formula; symmetry; system; theory; remark; highest zone-center phonon [cm-1]; observed
InCuS2; P3m1; -; HSE06; without LO-TO splitting; 351; InCuS2 (I-42d): highest zone-centre phonon = 328 cm⁻¹ (infrared spectroscopy)
hexagonal HgP2; P63/mmc; at p = 2 GPa; r2SCAN+D3(BJ); without LO-TO splitting; 547; -